{"compound": "Ti3Al", "space_group": "P63/mmc", "system": "+1% uniaxial strain along [0001]", "method": "GGA-PBEsol", "mean atomic volume [Å3/atom]": 16.2, "lab value": "unstrained Ti3Al (P63/mmc): volume 16.72 Å³/atom (300 K, diffraction)"}
{"compound": "ordered InP0.2Sb0.8", "space_group": "R3m", "system": "-2.25% strain along the [0001] axis, no transverse cell relaxation", "method": "PET-OMAD-S (machine-learned potential)", "total energy per atom referenced to zero strain [meV/atom]": 4.421, "axial stress under uniaxial loading (tensile positive) [GPa]": -1.902}
{"compound": "monoclinic In2Ge2O7", "method": "GGA-PBE", "minimum distance from Ge to its nearest neighbors [angstrom]": 1.759, "longest Ge–X distance (X = first-shell neighbor) [angstrom]": 1.794}
{"compound": "ordered Ge0.5Sn1.5SiN4", "space_group": "C2", "method": "SevenNet-l3i5 (machine-learned potential)", "remark": "without LO-TO splitting", "ω_max(Γ) [cm^-1]": 886}
{"compound": "NiAsS", "space_group": "Immm", "method": "vdW-DF-C09", "calculated Eg [eV]": 0.00}
{"compound": "Al1 I4 Li1", "system": "isolated sheet", "method": "AM05", "E_vac − E_CBM [eV]": 4.00}
{"compound": "Pb5 Si1 Sn2", "space_group": "P3m1", "method": "GGA-PBE", "density of electronic states g(E) within roughly 0.2 eV on either side of the Fermi level [states/eV per atom]": 0.283}
{"compound": "ordered TiTa0.5Nb0.5N2", "space_group": "P2/m", "system": "P = 8 GPa", "method": "GGA-PBE", "mean atomic volume [Å3/atom]": 9.9}
{"compound": "Hg3 Se1 Te2", "space_group": "P3m1", "method": "PET-OMat-S (machine-learned potential)", "E_form [eV atom⁻¹]": -0.16}
{"compound": "As2 Cd1 Co1 Si2", "space_group": "R3m", "method": "AM05", "density of electronic states g(E) within roughly 0.2 eV on either side of the Fermi level [states/eV per atom]": 0.553}
{"compound": "Mn2PBr", "space_group": "P3m1", "method": "TPSS", "total magnetic moment per atom [Bohr magnetons per atom]": 0.04}
{"compound": "BaPbSn2O6", "space_group": "Amm2", "system": "+1% biaxial strain in the (001) plane", "method": "GGA-PBEsol", "remark": "without LO-TO splitting", "ω_max(Γ) [cm^-1]": 658}
{"compound": "La2 Mo1 N2 O2", "space_group": "P-6m2", "system": "P = 1.5 GPa", "method": "SevenNet-0 (machine-learned potential)", "remark": "doubtful: it relaxed to a cell whose proportions differ from the given one's by over 8%", "mean atomic volume [Å3/atom]": 16.4}
{"compound": "Fe4 Hf1 Sc1", "space_group": "F-43m", "method": "WC", "calculated Eg [eV]": 0.00}
{"compound": "ordered InP0.5As0.5", "space_group": "P-4m2", "system": "[001], [100] shear strain component = +2.25%", "method": "GGA-PBE", "remark": "without LO-TO splitting", "ω_max(Γ) [cm^-1]": 284}
{"compound": "Bi2 Te3", "space_group": "R-3m", "method": "LDA", "E_form [eV atom⁻¹]": -0.21, "lab value": "formation enthalpy -79.21 kJ/mol (powder, 298 K, EMF of concentration cells)"}
{"compound": "O5 Sn1 Zn4", "space_group": "Imm2", "method": "GGA-PBEsol", "mean atomic volume [Å3/atom]": 13.0}
{"compound": "Hg1 Mg2 Se1 Te2", "space_group": "P3m1", "system": "(0001) in-plane biaxial strain of +2.4%", "method": "GGA-PBEsol", "lowest optical-branch frequency at the BZ center (negative for an imaginary mode) [cm^-1]": 23.74}
{"compound": "Cl1 O1 V1", "space_group": "Pmmn", "method": "rev-vdW-DF2", "maximum site-projected spin moment [Bohr magnetons]": 1.866, "lab value": "ordered moment 1.3 μB (for V, 2 K, neutron powder diffraction)"}
{"compound": "ErTa", "space_group": "P-6m2", "method": "GGA-PBEsol", "density of electronic states g(E) within roughly 0.2 eV on either side of the Fermi level [states/eV per atom]": 3.577, "⟨vF⟩ [10⁵ m/s]": 1.089, "spin polarization P close to the Fermi level [%]": -68.04, "maximum site-projected spin moment [Bohr magnetons]": 2.499}
{"compound": "Al1 H4 Th2", "space_group": "I4/mcm", "method": "WC+SOC", "density of electronic states g(E) within roughly 0.4 eV on either side of the Fermi level [states/eV per atom]": 0.316}
{"compound": "ordered Hf0.5Ti0.5WSi4", "space_group": "Amm2", "method": "PBEsol+SOC", "calculated Eg [eV]": 0.00}
{"compound": "Ba1 O9 Sr2 Ti3", "space_group": "P-3m1", "system": "(0001) in-plane biaxial strain of +0.5%", "method": "rigid-ion Morse (force field)", "mean atomic volume [Å3/atom]": 12.4}
{"compound": "Ge8S3Se2Te3", "space_group": "C2/m", "method": "HSE06@PBE", "calculated Eg [eV]": 0.48}
{"compound": "Br1 Ga2 P1", "space_group": "P3m1", "system": "in the Ga2PCl lattice", "method": "GGA-PBE", "density of electronic states g(E) within roughly 0.4 eV on either side of the Fermi level [states/eV per atom]": 0.156}
{"compound": "MgZnO2", "space_group": "C2/m", "method": "GGA-PBEsol", "remark": "without LO-TO splitting", "ω_max(Γ) [cm^-1]": 534}
{"compound": "ordered YSc0.5In0.5N2", "space_group": "I-4m2", "system": "(001) in-plane biaxial strain of +3%", "method": "MACE-MPA-0 (machine-learned potential)", "mean atomic volume [Å3/atom]": 14.1}
{"compound": "TaMoS3Se", "space_group": "P3m1", "method": "rev-vdW-DF2", "density of electronic states g(E) within roughly 0.2 eV on either side of the Fermi level [states/eV per atom]": 0.435}
{"compound": "Cl1 Li1 P1 Y1", "space_group": "R3m", "system": "+2.25% (0001) biaxial strain, out-of-plane dimension fixed", "method": "PBE+D3(BJ)", "electron effective mass [m_e]": 0.88}
{"compound": "Hf1 P2 Sr1", "space_group": "R-3m", "system": "P = 1 GPa", "method": "WC", "density of electronic states g(E) within roughly 0.2 eV on either side of the Fermi level [states/eV per atom]": 0.154, "⟨vF⟩ [10⁵ m/s]": 6.023}
{"compound": "Hg2 Sb2 Te5", "space_group": "P-3m1", "method": "rev-vdW-DF2", "remark": "doubtful: it includes the strain energy of another functional's geometry", "E_form [eV atom⁻¹]": -0.08}
{"compound": "ordered Ge0.5Si2.5N4", "space_group": "Pm", "system": "ε_[010] = +1%, uniaxial", "method": "r²SCAN", "mean atomic volume [Å3/atom]": 10.8}